Simulation summary

We ran LDA on a neutral Se interstitial in Pd5Se8 in I-4m2 (26-atom cell) and found that its DOS within ~0.4 eV of EF is 0.451 states/eV per atom.

We ran PBEsol on C substituting for As in CuGeAsTe in R3m (1 in 7) and found that its DOS within ~0.4 eV of EF is 0.314 states/eV per atom.

When neutral antisite gallium on the chromium sublattice (Ga(Cr)) (site 1 of 2) in Cr4AuGaC2 in No. 187 (32-atom host supercell) is calculated with GAM (remark: doubtful: the cells may be in different spin or electronic states, so their differences needn't come from the stated change), the DOS within ~0.4 eV of EF is 0.852 states/eV per atom.

We ran rMS-RPBEl on SrRuO3 in I4/mcm and found that its DOS within ~0.4 eV of EF is 0.340 states/eV per atom, its DOS spin polarization near EF is -52.03 % and its highest spin moment of any atom is 1.385 Bohr magnetons. When SrRuO3 (Pnma) is measured, the ordered moment is 1.4 μB (for Ru, neutron powder diffraction).

When MgRh3In2 in No. 164 is calculated with PBEsol, the DOS within ~0.4 eV of EF is 0.295 states/eV per atom.

When a gallium substitutional on silicon (Ga(Si)) (site 2 of 2) in MoSi7C8 in No. 119 (1/14 substitution) is calculated with HISS, the DOS within ~0.4 eV of EF is 0.003 states/eV per atom, the total magnetic moment per cell is 3 Bohr magnetons and the highest spin moment of any atom is 1.207 Bohr magnetons.

When ordered Cd0.75Hg0.25S in No. 221 is calculated with HSE06, the DOS within ~0.4 eV of EF is 0.073 states/eV per atom.

We ran r2SCAN+rVV10 on Zn substituting for Pt (5-fold site) in CaPt2GaSi in Cmme (1 in 12) (remark: doubtful: the cells may differ in a second way, such as a distortion that only some of them made, so their differences needn't come from the stated change) and found that its DOS within ~0.4 eV of EF is 0.398 states/eV per atom.

When a neutral vacant sulfur site (Va(S)) (next to 3 Mn) in a sheet of TiMn2S6 (27-atom host supercell) is calculated with PBEsol (remark: doubtful: the moment doesn't fit the electron count, so bands are partly filled on this k-mesh), the DOS within ~0.4 eV of EF is 0.440 states/eV per atom, the DOS spin polarization near EF is -24.00 %, the total magnetic moment per cell is 16.74 Bohr magnetons and the highest spin moment of any atom is 2.617 Bohr magnetons.

We ran r2SCAN+rVV10 on a copper substitutional on ruthenium (Cu(Ru)) in MgLaRu2Ge2 in No. 99 (1/8 substitution) and found that its DOS within ~0.4 eV of EF is 0.489 states/eV per atom.

When a manganese substitutional on iridium (Mn(Ir)) in Mg2IrAl3 in No. 166 (1/8 substitution) is calculated with LDA, the DOS within ~0.4 eV of EF is 0.389 states/eV per atom, the DOS spin polarization near EF is -3.06 %, the total magnetic moment per cell is 1.969 Bohr magnetons and the highest spin moment of any atom is 2.043 Bohr magnetons.

We ran r²SCAN on TiRuGe in No. 62 and found that its DOS within ~0.4 eV of EF is 0.457 states/eV per atom.

When Zn substituting for In in Sc3In in Pm-3m (1 in 8) is calculated with PBEsol, the DOS within ~0.4 eV of EF is 1.406 states/eV per atom.

When Sb substituting for Si in Fe2Si in P-3m1 (25% Sb) is calculated with r²SCAN, the DOS within ~0.4 eV of EF is 0.629 states/eV per atom, the DOS spin polarization near EF is -42.13 %, the total magnetic moment per cell is 16.89 Bohr magnetons and the highest spin moment of any atom is 2.826 Bohr magnetons.

We ran HSE06 on a tin substitutional on gallium (Sn(Ga)) in Ta4ZnGaC2 in No. 187 (1/4 substitution) and found that its DOS within ~0.4 eV of EF is 0.312 states/eV per atom.

We ran r²SCAN on MnCoPt6 in No. 123 (remark: not the ground state) and found that its DOS within ~0.4 eV of EF is 0.761 states/eV per atom, its DOS spin polarization near EF is -3.98 % and its highest spin moment of any atom is 4.144 Bohr magnetons.

We ran PBEsol on Ti8Sn in No. 139 and found that its DOS within ~0.4 eV of EF is 1.289 states/eV per atom.

We ran LDA on Pt substituting for Ru (site 5 of 8) in Ru4IrNi2 in P3m1 (4.17% Pt) and found that its DOS within ~0.4 eV of EF is 1.173 states/eV per atom.

We ran r²SCAN on a tantalum substitutional on chromium (Ta(Cr)) in L12 CrPt3 in No. 221 (1/8 substitution) and found that its DOS within ~0.4 eV of EF is 0.986 states/eV per atom, its DOS spin polarization near EF is 47.62 % and its highest spin moment of any atom is 3.291 Bohr magnetons.

When 1T-PdS2 is calculated with HSE03, the DOS within ~0.4 eV of EF is 0.234 states/eV per atom.

We ran r2SCAN+D3(BJ) on a neutral vacant bromine site (Va(Br)) in VBr2I in No. 63 (32-atom host supercell) (remark: doubtful) and found that its DOS within ~0.4 eV of EF is 0.400 states/eV per atom.

We ran r2SCAN-L on Ba2HfNbO6 in No. 139 and found that its DOS within ~0.4 eV of EF is 0.262 states/eV per atom.

When a neutral N interstitial in Ti2Ni in I4/mcm (24-atom cell) is calculated with r2SCAN+rVV10, the DOS within ~0.4 eV of EF is 1.218 states/eV per atom.

We ran PBEsol on a bismuth substitutional on nickel (Bi(Ni)) in HfNi2Si2 in No. 139 (25% Bi doping) and found that its DOS within ~0.4 eV of EF is 0.461 states/eV per atom.